L12 ThRh$_{3}$
functional: r2SCANh
V/N: 17.1 Å^3/atom
measured: volume = 18.17 Å³/atom (diffraction)

spinel zinc gallate
functional: BLYP
remark: the highest polar mode's
zone-center transverse-optic mode frequency ω$_{TO}$: 496 cm⁻¹

chrysoberyl (beryllium aluminum oxide)
functional: revPBE
static dielectric constant κ: 9.9
measured: static permittivity = 8.93 (chrysoberyl)

spinel mercury chromium selenide
functional: DFT (PBE)
V/N: 23.0 Å^3/atom

cadmium thiogallate (CdGa$_{2}$S$_{4}$), using the r²SCAN-relaxed structure
functional: r2SCAN's gap plus its shift to 300 K, by r2SCAN's harmonic phonons, and in part a learned potential's expansion of a structure that it relaxed and DFT didn't
theoretical electronic band gap: 2.40 eV
measured: band gap = 3.44 eV (298 K, direct; nature of gap disputed, absorption)

monazite lanthanum orthophosphate
functional: PBE+D3
high-frequency dielectric constant: 3.57

α-Bi2O3 (P21/c)
functional: HSE06, corrected for spin-orbit coupling
heat of formation: -0.94 eV per atom
measured: formation enthalpy = -578 kJ/mol (298 K)

beta-potassium chromate(VI)
functional: r2SCAN+D3
remark: of the electrons alone, at long wavelengths
n: 1.65
n$_{max}$ − n$_{min}$: 0.0180
measured: refractive index = 1.74 (rhombic, at 589 nm)

gray tin (tin)
functional: DFT (PBEsol)
V/N: 35.0 Å^3/atom
measured: volume = 34.19 Å³/atom (diffraction)

rubidium tetrachlorocuprate (Rb$_{2}$CuCl$_{4}$) (Cmce)
functional: r2SCAN meta-GGA
heat of formation: -1.63 eV per atom

InI (Cmcm)
functional: DFT (PBE)
heat of formation: -0.48 eV per atom
measured: formation enthalpy = -116.3 kJ/mol (298 K)

rubidium hexafluorozirconate (Rb$_{2}$ZrF$_{6}$) (P$\bar{3}$m1)
functional: r2SCAN0
V/N: 17.0 Å^3/atom
measured: volume = 17.60 Å³/atom (diffraction)